Simulation summary

* CuMnTiO4 [Imma]: PBE+U maximum local spin moment 4.080 μB
* LaCo9Zn2 [No. 166]: PBE maximum local spin moment 1.590 μB
* Sb2CoAlO6 [No. 25]: r2SCAN+rVV10 maximum local spin moment 2.935 μB
* cubic perovskite cesium manganese trifluoride: WC maximum local spin moment 4.317 μB [experiment: ordered moment = 4.77 μB (for Mn, 10 K, neutron powder diffraction)]